## ScBiSb2Te6 (space group Pm), sheet, 2 layers
DFT-LDA results
calculated min. direct gap: 0.501 eV

## Ag2Se (space group Cmcm), (100) surface, 4.5 Å film
HSE06@PBE results
calculated min. direct gap: 2.808 eV
experimental value: bulk Ag2Se (P212121): band gap = 0.07 eV (approximate)

## YSc2N3 (space group Cmcm), (001) surface, 7.0 Å film
DFT (PBE) results
calculated min. direct gap: 0.523 eV

## V2CaO6 (space group C2/m, No. 12), (010) surface, 7.3 Å thin film
DFT (PBE) results
calculated min. direct gap: 2.904 eV

## SnTiO4 (space group Cmmm, No. 65)
hybrid DFT (HSE06) results
calculated min. direct gap: 3.327 eV

## Al4InP3As2 (space group Cm, No. 8), (010) surface, 8.0 Å thin film
hybrid DFT (HSE06) results
calculated min. direct gap: 2.226 eV

## ZB InP, (110) surface, 16.9 Å thin film
PBEsol+D3 results
calculated min. direct gap: 0.933 eV
experimental value: bulk InP (zinc blende, F-43m): band gap = 1.34 eV (300 K)

## tetradymite-type Sb2SeTe2, freestanding sheet, number of layers: 3
PBE+D3(BJ) results
calculated min. direct gap: 0.264 eV
experimental value: bulk Sb2SeTe2 (R-3m): band gap = 0.34 eV (296 K, optical transmission)

## Zn5SeTe4 (space group R3m, No. 160), (11-20) surface, 4.2 Å thin film
DFT (PBEsol) results
calculated min. direct gap: 2.395 eV

## α-SnS
HSE06@PBE results
calculated min. direct gap: 1.591 eV
experimental value: smallest direct gap = 1.29 eV (orthorhombic layered Pmcn, 300 K, polarised photoluminescence)

## AlInCu2O4 (space group P-3m1, No. 164), (10-10) surface, 5.3 Å thin film
PBE+D3(BJ) results
calculated min. direct gap: 1.303 eV

## Ta2O5 (space group Cmmm, No. 65), (010) surface, 12.9 Å thin film
PBE0@PBE results
calculated min. direct gap: 4.501 eV
experimental value: bulk Ta2O5 (Amm2): band gap = 4.0 eV (powder, diffuse reflectance)

## Ge (space group P43212), (001) surface, 8.9 Å film, hydrogen-capped
hybrid DFT (HSE06) results
calculated min. direct gap: 1.939 eV

## rutile HfO2 (space group P42/mnm, No. 136)
HSE06@PBE results
calculated min. direct gap: 5.684 eV
experimental value: HfO2 (phase not stated): smallest direct gap = 5.9 eV

## V2O5 (space group Pmmn, No. 59), (010) surface, 17.4 Å thin film
DFT (r2SCAN) results
calculated min. direct gap: 1.282 eV
experimental value: bulk V2O5 (Pmmn): smallest direct gap = 2.3 eV (powder, diffuse reflectance)

## PbSeO3 (space group P21/m, No. 11), freestanding sheet, number of layers: 2
HSE06@PBE results
calculated min. direct gap: 4.322 eV
experimental value: bulk PbSeO3 (P21/m): band gap = 3.17 eV

## InAlO3 (space group P63/mmc, No. 194), (10-10) surface, 8.5 Å thin film
optB88-vdW results
calculated min. direct gap: 1.550 eV

## In3AsSb2 (space group Imm2), (010) surface, 20.7 Å film
PBE0+D3(BJ) results
calculated min. direct gap: 1.129 eV

## galena (PbS), (110) surface, 18.8 Å thin film
DFT (r2SCAN) results
calculated min. direct gap: 0.284 eV
experimental value: bulk PbS (rocksalt, Fm-3m): smallest direct gap = 0.41 eV (300 K)

## BiSbSe3 (space group R3m, No. 160), freestanding sheet, number of layers: 2
hybrid DFT (HSE06) results
calculated min. direct gap: 0.741 eV

## HgCdS2, slab model of the (11-20) surface, approximately 8 Å thick
DFT (PBEsol) results
calculated min. direct gap: 1.370 eV

## Ga4InP3As2 (space group Cm, No. 8), (010) surface, 4.0 Å thin film
DFT (PBEsol) results
calculated min. direct gap: 1.794 eV

## In3PAsSb (space group P3m1, No. 156), (11-20) surface, 4.3 Å thin film
DFT (PBEsol) results
calculated min. direct gap: 1.647 eV

## HfGeO4 (space group Cmmm, No. 65), (010) surface, 10.0 Å thin film
HSE06@PBE results
calculated min. direct gap: 2.595 eV